First-principles data

Task: estimate the LAK result for Ag6InSn (P-6m2) (remark: doubtful: it includes the strain energy of another functional's geometry).
Answer: formation enthalpy 0.1 eV per atom

Q: What does GGA-PBEsol give for Ga2NP (Pmn21)?
A: The formation enthalpy is -0.3 eV per atom.

Task: estimate the SevenNet-l3i5+D3(BJ) (machine-learned potential) result for ScBi3Sb2Te9 (P3m1, #156).
Answer: formation enthalpy -0.4 eV per atom

Task: estimate the MACE-MPA-0 (machine-learned potential) result for HfTi2Cr2N5 (R3m, #160) (R3m-ordered, unlike-pair fraction 10%) (remark: not the ground state).
Answer: formation enthalpy -1.2 eV per atom

Q: What does PBEsol+D3 give for ordered Ga0.625Al0.375Sb (R3m, #160) (remark: doubtful: it includes the strain energy of another functional's geometry)?
A: The formation enthalpy is -0.1 eV per atom.

Task: estimate the r²SCAN result for UAsSe (I4/mmm, #139).
Answer: formation enthalpy -1.3 eV per atom

Q: What does GGA-PBEsol give for Ba3La3InO9 (R3)?
A: The formation enthalpy is -2.8 eV per atom.

Q: What does AM05 give for TiAg (Imma, #74) (remark: doubtful: it includes the strain energy of another functional's geometry)?
A: The formation enthalpy is 0.1 eV per atom.
When TiAg (P4/nmm) is measured, the formation enthalpy is -3.199 kJ/mol (powder, direct synthesis calorimetry).